DFT results

amorphous In-Ga-Zn oxide (In:Ga:Zn = 1:1:2), Zn atom (bonded to 4 O at 1.95 to 2.00 Å), defect-free, quenched sample 6 | r²SCAN with semicore states (remark: such values missed their lab check; a learned potential made the glass) | C_Q(⁶⁷Zn): -6.8 MHz
ordered Si0.5Ge0.5 (space group F-43m, cubic), primary Si recoil, struck atom coordinated to 4 Ge, 144 atoms per cell, 0 K, momentum transfer along [-1 1 0.2], 43° off the direction to a bonded atom, Si lying 3.9 Å downrange at a lateral offset of 0.5 Å | r²SCAN molecular dynamics | maximum PKA displacement at a recoil energy of 6.91 eV: 2.33 angstrom | maximum PKA displacement at a recoil energy of 8.29 eV: 2.66 angstrom | maximum PKA displacement at a recoil energy of 9.95 eV: 3.05 angstrom | maximum PKA displacement at a recoil energy of 10.9 eV: 3.34 angstrom | maximum PKA displacement at a recoil energy of 11.9 eV: 5.02 angstrom
NbAu2 (space group P6/mmm), averaged over orientations, single crystal with fully diffuse surfaces | PBEsol + a Boltzmann size-effect model (remark: not checked against measurements; its bulk resistivity comes from a calculation that missed its lab check; the phonons aren't converged; the lattice has imaginary phonons at 295 K in one or more functionals) | line resistivity at 295 K (5 nm CD, aspect ratio 1): 64.7 μΩ-cm | line resistivity at 295 K (10 nm CD, aspect ratio 1): 41.7 μΩ-cm | line resistivity at 295 K (20 nm CD, aspect ratio 1): 30.1 μΩ-cm | line resistivity at 295 K (50 nm CD, aspect ratio 1): 23.3 μΩ-cm
amorphous Si3N4 with 4.3 NH2 and 4.3 NH per nm², carrying the product of N-H* + Ru(C6H6)(chd) → N-Ru(C6H6)(chd·H)*, reaction Ru(C6H6)(chd·H)* + H2 → RuH(C6H6)(chd·H)* + H* (with that H on an atom that held the fragment), 1.16 nm² cell, gas at 10 Pa | transition-state theory on optB88-vdW//r²SCAN+rVV10 (remark: not checked against measurements; a lower path may exist; its edge-sharing tetrahedra may be unusually reactive; one patch of a glass that a learned potential made; the precursor's own reaction is doubtful; the product can fall back, so it assumes a further step that takes 1 s; the slab has a lower form; with estimated vibrations) | lg(r_net / s⁻¹) per site, competing pathways excluded, T = 150 °C: -6.6 | lg(r_net / s⁻¹) per site, competing pathways excluded, T = 250 °C: -7.4 | lg(r_net / s⁻¹) per site, competing pathways excluded, T = 350 °C: -8.0 | lg(r_net / s⁻¹) per site, competing pathways excluded, T = 450 °C: -8.4
InGaZnO4 quenched into the amorphous state at 3 K ps⁻¹, O atom (bonded to 1 In and 3 Ga; 2.76 Å from the defect) at an O vacancy holding one H (charge +1; as H on metal; the missing O was bonded to 3 In and 1 Zn; nearest metals In at 2.1 Å, In at 2.1 Å, In at 2.5 Å, Zn at 2.7 Å and Ga at 3.1 Å) | r2SCAN (remark: not checked against measurements; a learned potential made the glass; without the cell's charged background, about 0.2 eV higher per unit of positive charge; with the core hole its sign may differ) | O 1s binding energy shift without final-state effects, relative to the O average in the defect-free film: 0.36 eV | change in the atom's initial-state O 1s binding energy on introducing the defect: 0.07 eV
monoclinic HfO2 (space group P2_1/c, monoclinic), substitutional P on the O site, O site with 3 Hf ligands, mean bond length 2.08 Å, net spin moment 1 μB when the charge is +6 and 0 μB when it is +5, metastable geometry at charge +5 | HISS (remark: it has rearranged away from the named sites; one charge is never the lowest (negative U); an unsure charge correction) | mass-weighted lattice relaxation ΔQ between the +6 and +5 charge states: 6.33 amu^½ Å | largest atom displacement on changing charge state, +6/+5: 0.65 angstrom
gaseous PbI4, name: lead tetraiodide | binary-encounter-Bethe (BEB) theory on Hartree-Fock orbitals with an ωB97M-V threshold (remark: not checked against measurements; too low, as an outer core shell is left out) | total ionisation cross section σ_ion for 70 eV electrons: 24.9 Å² | total ionisation cross section σ_ion for 100 eV electrons: 22.4 Å² | total ionisation cross section σ_ion for 200 eV electrons: 16.0 Å² | total ionisation cross section σ_ion for 500 eV electrons: 8.64 Å² | total ionisation cross section σ_ion for 1000 eV electrons: 5.06 Å²
dissociative electron attachment to gas-phase SiHF2Cl yielding SiHF2⁻ + Cl | PBE0-D3(BJ)//ωB97X-D3(BJ) (remark: not checked against measurements) | thermochemical reaction threshold ΔE(0 K): 3.28 eV
gaseous SiEt4, name: tetraethylsilane | ωB97X-D3(BJ) | ZPE: 7.207 eV
clean β-Ga2O3(010) slab, surface Ga atom (bonded to 3 O, and to O of the adsorbate; 0.1 Å below the adsorbate-free surface's top heavy atom) beside reacted hexafluoroacetylacetone (enol) (split into C5HF6O2 (on Ga and O) and H (on O)), areal coverage of 0.73 per square nanometer | r²SCAN+rVV10 (remark: the surface is metastable, as it has a lower form; other products may be lower) | shortest Ga–O bond length: 1.82 angstrom | length of the longest gallium–oxygen bond: 1.87 angstrom | Ga–O(ads) bond length: 1.83 angstrom
third transition state in the aqueous cleavage of the Si-O bond of Si(OH)3-OSiH3 (a cluster model of SiO2) by water (helped by H2PO4⁻), 3 further explicit waters, etchant at 1 mol/L, associative path; at this point: Si-O breaks and H transfer | ωB97M-V/SMD//B3LYP-D4 | WBI of the Si–O bond to the leaving group: 0.42 | q_IAO(central Si): 1.86 e | IAO charge on the leaving O: -0.92 e
S substituting for Co at the coincidence interface of Si-terminated CoSi2(111) with N-terminated wurtzite AlN(000-1), one solute per 1.10 nm² of interface, lattice-matched at 9:13 surface cells with a 13.9° twist, mismatch strain of 0.7% and 0.7% taken up by AlN | RPBE (remark: the same calculation in r2SCAN missed its lab check; an idealized interface, with no sites tried inside the AlN; the conductor would break within itself first) | Rice-Wang change in work of separation per solute atom, solute on the CoSi2 fracture surface (negative if embrittling): -1.43 eV
wurtzite AlN with Zn on 8.33% of the cation sites and Hf on 8.33% of the cation sites, stress-free, one quasi-random Al40Zn4Hf4N48 cell | r²SCAN+rVV10 | κ_⊥ (static, perpendicular to c, fixed strain): 8.55 | c-axis static dielectric constant, strain-clamped: 11.33
0.25 ML O(hcp)/Ru(0001)-(2×2), surface Ru atom (bonded to O and 9 Ru, and to C and S of the adsorbate; 1.1 Å below the adsorbate-free surface's top heavy atom) beside intact adsorbed COS, areal coverage of 0.99 per square nanometer | PBEsol ΔSCF on r²SCAN+rVV10 geometries (remark: its lab check passed, but had no case like this; partly dissociated, with a bond stretched by over 18%; at best metastable, as a reacted form is lower) | Ru 3d5/2 core-level binding energy relative to E_F (calibrated against one experimental peak): 280.19 eV | Ru 3d5/2 CLS relative to the substrate component: 0.20 eV
2H-MoS2 (P63/mmc) with V on 2% of the Mo sites (3.7×10²⁰ cm⁻³), bulk layered crystal, periodic array of neutral dopants, at the undoped r2SCAN+rVV10 lattice, no spin-orbit coupling | LAK on r²SCAN+rVV10 geometries (remark: not checked against measurements) | shift of the valence band maximum on doping, referenced to the host atomic cores: 0.053 eV | fraction of spectral weight preserved at the valence band edge: 97 % | V contribution to the valence band maximum: 3.6 % | doping-induced conduction band edge shift (aligned at the host cores): 0.021 eV | Bloch character retained by the conduction band edge: 99 % | V-projected weight of the conduction-band edge: 0.9 %
amorphous In-Ga-Zn oxide (In:Ga:Zn = 3:1:1), O atom (bonded to 1 In and 3 Zn at 1.92 to 2.22 Å), defect-free, quenched sample 2 | r²SCAN with semicore states (remark: such values missed their lab check; a learned potential made the glass) | C_Q(¹⁷O): 1.40 MHz
macedonite (TiPbO3), substitutional Mg on the Pb site | r2SCAN | nearest-neighbor Mg-O distance (charge state 0): 2.02 angstrom | Δr(Mg) from the lattice site, q = 0: 0.80 angstrom
initially bare MgO(100), after adsorbing 8.5 HBr per nm², reaction HBr(g) → HBr(surface, split or whole), 1.41 nm² cell | r²SCAN+rVV10 (remark: not checked against measurements; a rebuilt layer, which a real surface needn't reach) | mean energy of reaction for building up this coverage from zero: -1.33 eV | mean energy change of the reaction on going from 5.7 nm⁻² to this coverage: -1.23 eV
amorphous In-Ga-Zn oxide (In:Ga:Zn = 5:1:3), O atom (bonded to 4 In; 2.54 Å from the defect) at an O vacancy holding one H (charge +1; as H on metal; the missing O was bonded to 3 In and 1 Zn; nearest metals Zn at 1.8 Å, In at 2.2 Å, In at 2.3 Å, In at 2.5 Å and In at 3.6 Å) | r2SCAN (remark: such values missed their lab check; a learned potential made the glass) | C_Q(¹⁷O): 2.60 MHz | η_Q: 0.88
wurtzite GaN doped with 8.33% Gd on the cation sites, fully relaxed, one Ga44Gd4N48 SQS, uniform switching through the layered hexagonal (P6_3/mmc) structure | r²SCAN+rVV10 (remark: not checked against measurements) | barrier height for polarization switching: 423.0 meV per formula unit | E_reversed − E_initial (dopants fixed in place): 0.5 meV per formula unit
gas-phase ion-pair formation e⁻ + MoO2Cl(OEt) → MoOCl(OEt)⁺ + O⁻ + e⁻ | r²SCAN-D4//ωB97X-D3(BJ) (remark: not checked against measurements) | thermochemical reaction threshold ΔE(0 K): 12.98 eV
PtF4 (space group Fdd2, orthorhombic) | rev-vdW-DF2 (remark: not checked against measurements; has imaginary modes) | formation energy from the elements: -1.3 eV/atom [lab value: formation enthalpy -681.2 kJ/mol (at 298 K, by solution calorimetry)]
stack of MoS2, WS2 and WS2 (bottom to top) in AbA BcB CbC stacking, registry given bottom first, anions in caps, strained to a shared lattice constant a | HSE06 on r²SCAN+rVV10 geometries (remark: not checked against measurements) | VBM at Γ relative to the vacuum level above: -5.645 eV | layer 1 character of the valence-band maximum (bottom layer = 1): 12 % | layer 2 character of the valence-band maximum (bottom layer = 1): 61 % | layer 3 character of the valence-band maximum (bottom layer = 1): 27 % | CBM at K vs. vacuum (top surface): -4.249 eV | projected weight of the lowest-energy conduction band state on layer 1 from the bottom: 100 %
fcc Ir, substitutional Sb | PBEsol (remark: this method missed its lab check) | one third of the trace of the isotropic elastic dipole tensor, Tr(P)/3 (positive if the defect expands the lattice): 12.1 eV